AlTlNP (P3m1, no. 156) was studied in rev-vdW-DF2, where its electronic DOS in a window of about ±0.2 eV centered on the Fermi energy equals 0.471 states/eV per atom and its ⟨vF⟩ equals 5.102 10⁵ m/s. Within HSE06@PBE, CsRb3H4 (Pm-3m, no. 221) is found to have a computed energy gap of 3.37 eV. Within PBE, MgZnSe2 (R-3m) (remark: doubtful: the cell is unstable against strain in DFT) is found to have a K0 of 66 GPa. Within PBE, Ag3VO4 (I-42m) (at 4 GPa) is found to have a mean atomic volume of 15.0 Å³ per atom. As measured, Ag3VO4 (C2/c) at ambient pressure has a volume of 14.58 Å³/atom (100 K, diffraction). fcc Cu was studied in PBE, where its elastic stiffness c44 equals 78.05 GPa, its ν (Hill average) equals 0.338, its longitudinal wave velocity of the polycrystalline aggregate equals 4.840 km s⁻¹, its polycrystalline transverse sound velocity equals 2.393 km s⁻¹ and its ΘD (elastic) equals 349.4 K. Experiment gives Cu (Fm-3m) a C44 of 75.4 GPa (at room temperature, by averaging published measurements, on single crystals), a Poisson's ratio of 0.36 (>99.95% purity), a longitudinal speed of sound of 4700 m/s, or 4.7 km/s (typical value), a transverse speed of sound of 2320 m/s (A1 (fcc)) and a Debye temperature of 343 K (low-temperature value). Within GFN1-xTB (tight binding), HfTi3O8 (C2/m, no. 12) (uniaxially strained by +1.5% along [001], zero transverse strain) is found to have a hole effective mass mh* harmonically averaged over directions of 0.826 m0, a ΔE vs. the undeformed cell of 1.265 meV per atom and a stress along the uniaxial loading direction (positive for tension) of 2.804 GPa. Within PBEsol, rutile ZnF2 (P42/mnm) (remark: doubtful) is found to have a hole effective mass mh* harmonically averaged over directions of 3.017 m0. MgCr2O4 (I41/amd, no. 141) (+2% (001) biaxial strain) was studied in mBJ, where its hole effective mass mh* harmonically averaged over directions equals 2.529 m0 and its largest single-site spin moment (m_max) equals 2.740 μ_B. Measurements on unstrained MgCr2O4 (I41/amd) find an ordered moment of 1.94 μB (for Cr, neutron diffraction). Within r2SCAN, TiAg (Pm-3m, no. 221) is found to have an electronic DOS in a window of about ±0.2 eV centered on the Fermi energy of 0.710 states/eV per atom, a ⟨vF⟩ of 3.689 10⁵ m/s, a near-EF spin polarization of 4.66 % and a largest single-site spin moment (m_max) of 0.715 μ_B. La2CoAlO6 (P4/mmm, no. 123) (+2% (100) biaxial strain) was studied in AM05 (remark: doubtful: the k-mesh, or the interpolation on it, may be too coarse), where its near-EF spin polarization equals -77.19 % and its largest single-site spin moment (m_max) equals 0.573 μ_B. NaLiSb2F12 (R-3m, no. 166) (+1.6% equibiaxial strain in (10-10), other strain components zero) was studied in PBE, where its mean nearest-neighbour distance equals 1.956 Å, its shortest Na–X distance (X in the first shell) equals 2.330 Å and its distance from Na to its farthest first-shell neighbor equals 2.343 Å. Within PBEsol, 2H-ZnS (-2.4% equibiaxial strain in (0001), other strain components zero) (remark: without LO-TO splitting) is found to have a maximum zone-center phonon frequency (no LO-TO splitting) of 357 cm^-1. In the lab, unstrained ZnS (F-43m) shows a highest zone-centre phonon of 276.9 cm⁻¹ (inelastic neutron scattering at room temperature). Within PBE, SnSi4Ge5 (R3m, no. 160) (+1.6% uniaxial deformation along [0001]) is found to have a computed energy gap of 0.00 eV. Within AM05, Al4PAs3 (R3m, no. 160) (+3% (0001) biaxial strain) is found to have a ΔE vs. the undeformed cell of 19.37 meV per atom and a mean in-plane normal stress in the tension-positive convention of 4.437 GPa. MoCoNiSi6 (I4mm, no. 107) (at p = 6 GPa) was studied in PBEsol, where its electronic DOS in a window of about ±0.2 eV centered on the Fermi energy equals 0.299 states/eV per atom. CaCdZnSe3 (P3m1) was studied in AM05, where its computed energy gap equals 0.96 eV. Within GW (G0W0@PBE), PbS (Fm-3m, no. 225) (with the lattice vectors of PbSe) is found to have a computed energy gap of 1.15 eV. As measured, unstrained PbS (Fm-3m) has a band gap of 0.4 eV (bulk). TaSbO5 (I4mm, no. 107) was studied in LAK, where its conduction-band effective mass equals 0.86 m0. ScInAlN3 (I4mm) was studied in PBEsol, where its wavenumber of the lowest-lying optical phonon at the Brillouin zone centre (negative if imaginary) equals -92.81 cm^-1. Within PBE, pyrite-type PdAs2 is found to have a mean atomic volume of 18.7 Å³ per atom. As measured, PdAs2 (Pa-3) has a volume of 17.87 Å³/atom (diffraction). Within PBE, NbW (Pm-3m, no. 221) is found to have a ρ_calc of 13.52 g/cc, a mean nearest-neighbour distance of 2.805 Å, a unit-cell edge length a of 3.239 Å and a minimum W–neighbor distance d_min of 2.805 Å. Hf (Im-3m, no. 229) was studied in PBE, where its electronic DOS in a window of about ±0.2 eV centered on the Fermi energy equals 1.960 states/eV per atom and its ⟨vF⟩ equals 3.884 10⁵ m/s. Within WC, rhombohedral BaTiO3 (-1.6% (10-10) biaxial strain) (remark: doubtful) is found to have a hole effective mass mh* harmonically averaged over directions of 1.138 m0. Zn6SeSTe4 (C222) was studied in r2SCAN, where its conduction-band effective mass equals 0.13 m0. Within r2SCAN, Al2NP (R3m) (+1.6% uniaxial strain along [1-100]) is found to have a ΔE vs. the undeformed cell of 2.016 meV per atom and a stress along the uniaxial loading direction (positive for tension) of 2.708 GPa. Ge2N2O (Cmc21, no. 36) was studied in PBE+rVV10L, where its mean atomic volume equals 14.0 Å³ per atom. Experiment gives it a volume of 13.68 Å³/atom (diffraction). WMo3Te8 (Imm2, no. 44) (at p = 4.5 GPa) was studied in rev-vdW-DF2, where its mean atomic volume equals 23.3 Å³ per atom. cubic SrVO3 (Pm-3m, no. 221) (+0.5% (111) biaxial strain) was studied in SevenNet-0 (machine-learned potential), where its mean atomic volume equals 12.0 Å³ per atom. In experiments on unstrained SrVO3 (Pm-3m), the volume is 11.35 Å³/atom (diffraction). Within AM05, HfZr4C2N3 (Cm) is found to have an electronic DOS in a window of about ±0.2 eV centered on the Fermi energy of 0.251 states/eV per atom. Within PBEsol, FeCoPtNi (Pmmm, no. 47) (-1.6% (010) biaxial strain) is found to have a total magnetic moment per atom of 1.38 μB per atom. Measurements on unstrained Fe0.25Co0.25Ni0.25Pt0.25 (alloy, Fm-3m) find a saturation moment per atom of 1.456 μB (50 K, isothermal magnetization curve). Ru3Rh (P-6m2, no. 187) (-1.5% equibiaxial strain in (0001), other strain components zero) was studied in PBE (remark: without LO-TO splitting), where its maximum zone-center phonon frequency (no LO-TO splitting) equals 265 cm^-1. Within MACE-MPA-0 (machine-learned potential), Li7Mn4RhO12 (C2, no. 5) (remark: without LO-TO splitting) is found to have a maximum zone-center phonon frequency (no LO-TO splitting) of 613 cm^-1.